Computed values

PBEsol run on tetragonal Al7PSb6 (I-4m2, #119) (remark: doubtful) finished: average high-frequency dielectric constant = 11.83, static refractive index n(0) averaged over directions = 3.439
HSE06+D3(BJ) run on triclinic C8H6F3NO (P-1, #2) (remark: without LO-TO splitting) finished: top zone-centre optical mode = 3520 1/cm
r²SCAN run on γ′-Co4N, 12 GPa finished: unit-cell edge length a = 3.651 Å, ρ_calc = 8.520 g/cm³, mean nearest-neighbour (NN) spacing = 1.977 Å, minimum first-shell distance around N = 1.826 Å, largest N–ligand distance in the first coordination shell = 1.826 Å, volumetric strain = -4.570 % [expt.: Co4N (Pm-3m) at ambient pressure: a = 3.738 Å]
PBEsol run on Ba2AgAu4Sb3 (P-4m2), +0.75% uniaxial strain along [110] finished: density of states N(E) averaged over approximately EF ± 0.2 eV = 0.275 states/eV per atom, strain-induced change in total energy = 0.091 meV atom⁻¹, uniaxial normal stress (compression negative) = 0.248 GPa
PBEsol run on rhombohedral AsIn5Sb4 (R-3m, #166) finished: average volume per atom = 26.5 Å³/atom
SevenNet-l3i5 (machine-learned potential) run on BaNbO3 (P63/mmc) finished: E_form = -2.72 eV/atom
PET-OMat-S (machine-learned potential) run on orthorhombic Cu5NiZn2 (Pmmm, #47) finished: polycrystalline shear modulus in the Voigt-Reuss-Hill approximation = 42.35 GPa, Young's modulus (Voigt–Reuss–Hill average) = 115.1 GPa, Voigt-Reuss-Hill Poisson ratio ν_VRH = 0.358, speed of sound (longitudinal, polycrystalline) = 4.712 km s⁻¹, polycrystalline shear wave velocity = 2.214 km s⁻¹, ΘD (elastic) = 322.4 K
revTPSS run on orthorhombic NiRh2Zr (Pmmm, #47) (remark: doubtful: it includes the strain energy of another functional's geometry) finished: E_form = -0.62 eV/atom